[r2SCAN+rVV10] Cl2 Cu2 Te1 (P-1): formation energy from the elements = -0.51 eV atom⁻¹
[r2SCAN] Am1 Cu1 O6 Ra2 (I4/mmm): formation energy from the elements = -2.29 eV atom⁻¹
[r2SCAN] FeNiGaAl (Pmmm): formation energy from the elements = -0.34 eV atom⁻¹
[r2SCAN+rVV10] CsTbGeBr6 (P312): formation energy from the elements = -1.59 eV atom⁻¹
[r2SCAN] Ag1 Ca4 N2 Sn1 (Amm2): formation energy from the elements = -0.79 eV atom⁻¹
[r2SCAN] Cu2GaSe2S (Cc): formation energy from the elements = -0.50 eV atom⁻¹
[r2SCAN+rVV10] I8 Np1 Zn2 (C2/m): formation energy from the elements = -0.82 eV atom⁻¹
[r2SCAN+rVV10] C10H8I2N2Pd (C2/c): formation energy from the elements = -0.04 eV atom⁻¹
[r2SCAN] F6 Li2 Na1 Zn1 (C2/c): formation energy from the elements = -2.62 eV atom⁻¹
[r2SCAN] Ge2 Mg4 Pt1 Rh1 (P-6m2): formation energy from the elements = -0.58 eV atom⁻¹
[r2SCAN] PrCd2 (P6/mmm): formation energy from the elements = -0.40 eV atom⁻¹ [lab value: formation enthalpy -138 kJ/mol (powder, 298 K, solution calorimetry in liquid Sn)]
[r2SCAN+U] InUBr5 (C2/c): formation energy from the elements = -1.35 eV atom⁻¹
[r2SCAN] As4 Hf1 Ni2 Pd2 Ti1 Zr1 (Pm): formation energy from the elements = -0.81 eV atom⁻¹
[r2SCAN] Al1 Hf3 Zr2 (Cmmm): formation energy from the elements = -0.14 eV atom⁻¹
[r2SCAN] FeTi6S12 (C2/m): formation energy from the elements = -1.45 eV atom⁻¹
[r2SCAN] Au2 Er2 In1 (P4/mbm): formation energy from the elements = -0.94 eV atom⁻¹
[r2SCAN+U] SrCoPuO5 (C2/c): formation energy from the elements = -2.58 eV atom⁻¹
[r2SCAN+rVV10] C12H13N5O5 (P21): formation energy from the elements = -0.38 eV atom⁻¹
[r2SCAN+rVV10] Li2 Rb2 Te4 Zr1 (C222): formation energy from the elements = -1.20 eV atom⁻¹
[r2SCAN] Au2 Ca1 Ga1 Sn1 (P4/nmm): formation energy from the elements = -0.55 eV atom⁻¹
[r2SCAN] ordered Rb0.5K0.5InO (Cm): formation energy from the elements = -1.25 eV atom⁻¹
[r2SCAN] Ir4 Ti1 Zn3 (I4/mmm): formation energy from the elements = -0.51 eV atom⁻¹
[r2SCAN] Ca2 Ir1 Ni2 (C2/c): formation energy from the elements = -0.23 eV atom⁻¹
[r2SCAN+U] Ce1 Na1 O2 (I41/amd): formation energy from the elements = -3.00 eV atom⁻¹